Within PBE+D3(BJ), TiMo2ReS8 (space group Pmm2) is found to have a lattice parameter a of 3.186 Å, a lattice parameter b of 11.67 Å, a lattice constant c of 5.524 Å, a ρ of 5.520 g cm⁻³, a nearest-neighbor distance averaged over all atoms of 2.390 Å and a minimum distance from Re to its nearest neighbors of 2.385 Å.
Within PBEsol, Mn6GaSnC2 (space group No. 123) is found to have a lattice parameter a of 5.380 Å, a lattice constant c of 3.802 Å, a ρ of 8.182 g cm⁻³ and a nearest-neighbor distance averaged over all atoms of 2.056 Å.
Within PBEsol, α-Ge3N4 (-2.25% [1-100] uniaxial strain) is found to have a lattice parameter a of 8.102 Å, a lattice constant c of 5.976 Å, a ρ of 5.278 g cm⁻³, a nearest-neighbor distance averaged over all atoms of 1.828 Å, a minimum distance from N to its nearest neighbors of 1.820 Å and a longest N bond length in the first coordination shell of 1.851 Å. As measured, unstrained Ge3N4 (α, P31c) has a = 8.202, c = 5.941 Å and a density of 5.25 g/cm³.
hcp Zn (space group P63/mmc) was studied in PBEsol, where its lattice parameter a equals 2.609 Å, its lattice constant c equals 4.797 Å, its ρ equals 7.676 g cm⁻³ and its nearest-neighbor distance averaged over all atoms equals 2.609 Å. Experiment gives it a = 2.66, c = 4.94 Å (hexagonal) and a density of 7.14 g/cm³ (hcp, 293 K).
Within PBE, Th2S3-type Ti2O3 (space group No. 62) ((001) plane strained biaxially by +3%) is found to have a lattice parameter a of 8.115 Å, a lattice parameter b of 2.939 Å, a lattice constant c of 8.013 Å, a ρ of 4.997 g cm⁻³, a nearest-neighbor distance averaged over all atoms of 2.046 Å and a minimum distance from O to its nearest neighbors of 2.012 Å. Experiment gives Ti2O3 (Pnma) a = 7.825, b = 2.851, c = 8.097 Å (powder, X-ray diffraction, on the paper's own axes). Experiment gives unstrained Ti2O3 (corundum type, R-3c) a density of 4.59 g/cm³ (298 K).
Within PBE+U, Na2MnSnO4 (space group No. 31) is found to have a lattice parameter a of 6.925 Å, a lattice parameter b of 6.435 Å and a lattice constant c of 5.658 Å.
CaMn2As2 (space group No. 164) ((0001) plane strained biaxially by +1%) was studied in PBE, where its lattice parameter a equals 4.201 Å, its lattice constant c equals 6.926 Å, its ρ equals 4.704 g cm⁻³, its nearest-neighbor distance averaged over all atoms equals 2.561 Å, its minimum distance from Ca to its nearest neighbors equals 3.034 Å and its longest Ca bond length in the first coordination shell equals 3.034 Å. In the lab, unstrained CaMn2As2 (P-3m1) shows a = 4.239, c = 7.027 Å (X-ray diffraction).
Within r²SCAN+rVV10, SnGeSb2Te5 (space group No. 160) ((0001) plane strained biaxially by -3.6%) is found to have a lattice parameter a of 4.121 Å, a lattice constant c of 56.42 Å, a ρ of 6.442 g cm⁻³, a nearest-neighbor distance averaged over all atoms of 2.937 Å, a minimum distance from Sn to its nearest neighbors of 2.914 Å and a longest Sn bond length in the first coordination shell of 2.914 Å. Measurements on unstrained SnGeSb2Te5 (trigonal, P-3m1) find a density of 6.46 g/cm³ (X-ray density).
Mo2CrC2 (space group P4/mbm) was studied in PBE, where its lattice parameter a equals 5.900 Å and its lattice constant c equals 2.936 Å.
Within PBEsol, Nb2MoVO8 (space group No. 6) is found to have a lattice parameter a of 4.796 Å, a lattice parameter b of 2.870 Å, a lattice constant c of 9.597 Å, a ρ of 5.792 g cm⁻³, a nearest-neighbor distance averaged over all atoms of 1.966 Å and a conventional unit cell angle β of 90.60 degrees.
Within LDA, Mn6PtNiN2 (space group No. 123) is found to have a lattice parameter a of 3.663 Å, a lattice constant c of 7.316 Å, a ρ of 10.34 g cm⁻³, a nearest-neighbor distance averaged over all atoms of 1.976 Å, a minimum distance from N to its nearest neighbors of 1.814 Å and a longest N bond length in the first coordination shell of 1.844 Å.
Within PBE, V5Pd9As7 (space group No. 38) is found to have a lattice parameter a of 3.740 Å, a lattice parameter b of 27.08 Å and a lattice constant c of 6.505 Å.